tetragonal La3Hf2N6 (space group I4/mmm, tetragonal) by PBEsol → net moment 0.00 μB/atom
ceria (CeO2) (space group Fm-3m) by r²SCAN+rVV10 → volume 13.3 Å³/atom; vs lab value: volume = 13.19 Å³/atom (295 K, diffraction)
orthorhombic ZnPbP14 (space group Pnma, orthorhombic) by r2SCAN → volume 21.4 Å³/atom
rhombohedral Be7GeN6 (space group R-3m, rhombohedral) by r2SCAN → net moment 0.00 μB/atom
rock-salt BaO (space group Fm-3m) by r²SCAN+rVV10 → volume 21.0 Å³/atom
trigonal Li2Ag3H (space group P-3m1, trigonal) by PBEsol → phonon-limited resistivity at 300 K 4.5 μΩ cm
hexagonal HfRh6Si4 (space group P-6m2, hexagonal) by PBEsol with the coupling to phonons → Sommerfeld coefficient γ 11.33 mJ/(mol K²)
tetragonal Li2BaGeSe4 (space group I-42m, tetragonal) by HSE06 with spin-orbit coupling → excess of the least direct gap over the band gap with spin-orbit coupling in HSE06 0.00 eV, overall share of the valence edge's spins on one axis in HSE06 50 %, valley splitting of the valence edge in HSE06 0.000 meV